Computed values

crystal & space group & case & functional & remark & highest phonon wavenumber at q = 0 (without LO–TO splitting) [cm^-1] & measured \\
\hline
RbLiI2 & Cmcm & - & DFT-HSE06 & without LO-TO splitting & 304 & - \\
tetragonal CdSb2 & I4122 & - & SG4 & without LO-TO splitting & 173 & - \\
cubic Rb3PSe4 & I-43m & - & PET-OMAD-S (machine-learned potential) & without LO-TO splitting & 397 & - \\
orthorhombic Sr2MgSb2 & Cmc21 & uniaxial strain ε = -2.4% along [001] & PET-MAD-S 1.6 (machine-learned potential) & without LO-TO splitting & 253 & - \\
trigonal RbPbIrH6 & P3m1 & - & PET-OMat-S (machine-learned potential) & without LO-TO splitting & 2012 & - \\
orthorhombic ordered In0.5Ga0.5P0.5As0.5 & Pmc21 & - & DFT-PBEsol & without LO-TO splitting & 356 & - \\
MgHg4Se4Te & I-4m2 & - & MACE-MPA-0 (machine-learned potential) & without LO-TO splitting & 248 & - \\
orthorhombic WSnO4 & - & (100) in-plane biaxial strain of +1.5% & DFT-HSE06 & doubtful: the cell may not be fully relaxed; without LO-TO splitting & 998 & unstrained WSnO4 (Pnna): highest zone-centre phonon = 778 cm⁻¹ (powder, micro-Raman spectroscopy) \\
triclinic InPS3Se & P1 & - & DFT-PBEsol & without LO-TO splitting & 536 & - \\
tetragonal Zr3Sc3Ru2Pd4 & I4/mmm & (110) in-plane biaxial strain of -0.8% & DFT-PBEsol & without LO-TO splitting & 264 & - \\
trigonal ordered TiMoS2.5Te1.5 & P3m1 & uniaxial strain ε = +0.75% along [1-100] & r2SCAN+D3(BJ) & without LO-TO splitting & 433 & - \\
tetragonal Hf2TaIr & P4/mmm & constrained to the Hf2TaNi lattice & DFT-r2SCAN & without LO-TO splitting & 182 & - \\